DFT results

cubic ordered Sn0.125Ge0.875 in P-43m; PBE; volume: 25 Å³/atom
CuAu-ordered AlInAs2 in P-4m2, +1.2% biaxial strain in the (001) plane; PBEsol; volume: 26 Å³/atom
berlinite AlPO4 in P3121; PBE; volume: 14 Å³/atom; vs experiment: volume = 12.88 Å³/atom (298 K, diffraction)
hexagonal ordered Ni2Ge0.5Si0.5 in P-6m2, pressurized to 12 GPa; PBE; volume: 11 Å³/atom
trigonal CaSn2Sb2 in P-3m1; PBE; volume: 33 Å³/atom
tetragonal Mg2CdZnO4 in P4/mmm, +3% (001) biaxial strain; SevenNet-l3i5 (machine-learned potential); volume: 11 Å³/atom
α-Ta2C in P-3m1, +1% biaxial strain in the (0001) plane; PBEsol; volume: 14 Å³/atom; vs experiment: unstrained Ta2C (P-3m1): volume = 13.77 Å³/atom (293 K, diffraction)
β-quartz SiO2, +1% (0001) biaxial strain; PBEsol; volume: 14 Å³/atom; vs experiment: unstrained SiO2 (P6222): volume = 13.23 Å³/atom (diffraction)
monoclinic WMoS2Se2 in Pm, +3% (001) biaxial strain; GFN1-xTB (tight binding) (remark: doubtful: it relaxed to a cell whose proportions differ from the given one's by over 8%); volume: 19 Å³/atom
B27 TiSi, under uniaxial strain of -1% in the [100] direction; LDA; volume: 14 Å³/atom
trigonal ordered CuS0.5Se0.5 in P3m1, -1% (0001) biaxial strain; PET-OMat-S (machine-learned potential); volume: 18 Å³/atom
rhombohedral Mg3Al2O6 in R3m, pressurized to 8 GPa; rigid-ion Morse (force field); volume: 10 Å³/atom
cubic ordered Sc0.25Al0.75N in Pm-3m, pressurized to 4 GPa; r²SCAN; volume: 9 Å³/atom
K10N3Br in P-6m2; PET-OMAD-S (machine-learned potential); volume: 36 Å³/atom
tetragonal Ti2Ta2NbCo5 in P4/mmm, -1.5% (110) biaxial strain; PET-OMAD-S (machine-learned potential); volume: 13 Å³/atom
monoclinic TiSiC2 in Pm; PET-OMat-S (machine-learned potential); volume: 12 Å³/atom
Cu3Ti-type Cu3Sn; PBE+rVV10L; volume: 14 Å³/atom; vs experiment: volume = 14.05 Å³/atom (diffraction)
rhombohedral CuTlF4 in R-3m; SevenNet-l3i5 (machine-learned potential); volume: 14 Å³/atom
tetragonal VO2 in I4/mmm; r²SCAN; volume: 23 Å³/atom; vs experiment: VO2 (P21/c): volume = 9.79 Å³/atom (diffraction)
D022 TaGa3, pressurized to 9 GPa; PBEsol; volume: 15 Å³/atom; vs experiment: TaGa3 (I4/mmm) at ambient pressure: volume = 16.05 Å³/atom (diffraction)
hexagonal Ca3Ag3P2Bi in P-6; r²SCAN+D3(BJ); volume: 22 Å³/atom
hexagonal ordered LiSn0.5Si0.5 in P63/mmc, pressurized to 2 GPa; PET-MAD-S 1.6 (machine-learned potential); volume: 19 Å³/atom
cubic SrTiO3 in Pm-3m, -1.5% (111) biaxial strain; rigid-ion Morse (force field); volume: 12 Å³/atom; vs experiment: unstrained SrTiO3 (Pm-3m): volume = 11.85 Å³/atom (diffraction)
Sc7InN8 in P2/m, -3.6% uniaxial strain along [001]; PET-OMAD-S (machine-learned potential); volume: 11 Å³/atom